Computed values

Task: estimate the r2SCAN result for La4Ir6O19 in I23.
Answer: maximum local moment m_max 0.63 μ_B, magnetization 0.06 T and magnetic energy difference ΔE = E_other − EFM (lowest-energy other order) -8 meV per magnetic atom

Task: estimate the HSE06+D3 result for Sr2(O2)F2 in C2/m.
Answer: computed minimum vertical gap between the valence and conduction bands 5.92 eV, density ρ 4.43 g/cc and energy relative to competing phases 8 meV per atom

Task: estimate the r²SCAN+rVV10 result for TiP2S6 in Fdd2.
Answer: modulus of rigidity 7 GPa and E 17 GPa

When Ti6O (P-31m) is measured, the volume is 15.43 Å³/atom (diffraction).
Q: What does r2SCAN give for Ti6O in P-31m?
A: The volume per atom is 15.2 Å^3/atom.

Q: What does r2SCAN give for LiCa2Si2 in C2/m?
A: The net magnetic moment μ is 0.00 μB/atom.

Q: What does AFQMC on cohesion (with the RPA's size correction) give for Li2HgCl4 in I-42m?
A: The cohesive energy from auxiliary-field quantum Monte Carlo is 2.83 eV atom⁻¹ and the correlation fraction of the cohesive energy (E_coh^corr/E_coh) is 29.2 %.

Q: What does r²SCAN+U give for MgFeGe2O6 in C2/c?
A: The net magnetic moment μ is 0.00 μB/atom.

Q: What does r2SCAN give for the (011) facet of Ta6Mo5Mn in Immm?
A: The vacuum work function is 3.89 eV.

Task: estimate the r²SCAN+rVV10 result for La2SnSe in R-3m.
Answer: density ρ 6.17 g/cc, energy relative to competing phases 43 meV per atom, E_coh 5.23 eV atom⁻¹ and DOS at the Fermi level 0.30 per eV per atom

Q: What does diffusion Monte Carlo on cohesion (with LDA's fixed nodes, against r²SCAN) give for Sr3Zr2O7 in I4/mmm?
A: The ΔE_coh (DMC − DFT) is -0.01 eV atom⁻¹.

Task: estimate the r²SCAN+U result for β-FeMoO4 in C2/m.
Answer: maximum local moment m_max 3.46 μ_B, magnetization 0.00 T and magnetic energy difference ΔE = E_other − EFM (lowest-energy other order) -1.4 meV per magnetic atom

Task: estimate the r2SCAN result for Y5Au2 in C2/c.
Answer: formation energy from the elements -0.58 eV atom⁻¹

Task: estimate the r2SCAN result for V5GaC2 in Immm.
Answer: net magnetic moment μ 0.00 μB/atom

Q: What does HSE06 give for CaAl9ZrO15(BO3) in P63/m?
A: The computed band gap is 6.68 eV.

Task: estimate the r2SCAN result for Ba(N3)Cl in P21/m.
Answer: volume per atom 19.4 Å^3/atom

Task: estimate the r2SCAN result for NbVCo in Amm2.
Answer: net magnetic moment μ 0.00 μB/atom

Task: estimate the r²SCAN+U result for ilmenite-type NiMnO3.
Answer: formation energy from the elements -1.66 eV atom⁻¹

Q: What does r2SCAN give for the (0001) surface of Co4GaSn3 in R3?
A: The γ_surf is 1.08 J/m².

Q: What does r²SCAN+rVV10 give for Zn2Al2S5 in P21?
A: The density ρ is 3.12 g/cc, the energy relative to competing phases is 30 meV per atom and the E_coh is 4.04 eV atom⁻¹.

Task: estimate the r2SCAN result for Ba3V2O7 in I4/mmm (remark: the magnetic order is undecided).
Answer: net magnetic moment μ 0.17 μB/atom

Q: What does r2SCAN give for Tc3P in I-42m?
A: The density ρ is 9.95 g/cc, the energy relative to competing phases is -25 meV per atom, the E_coh is 5.92 eV atom⁻¹ and the DOS at the Fermi level is 0.64 per eV per atom.

Q: What does r2SCAN give for Y2O2Se in P-3m1?
A: The B0 is 118 GPa.

Task: estimate the r2SCAN result for Cu2ZrSn in Fm-3m.
Answer: density ρ 8.52 g/cc, energy relative to competing phases 159 meV per atom, E_coh 4.35 eV atom⁻¹ and DOS at the Fermi level 0.38 per eV per atom

Task: estimate the r2SCAN result for Ta2Cr2C3 in C2/m.
Answer: modulus of rigidity 156 GPa and E 379 GPa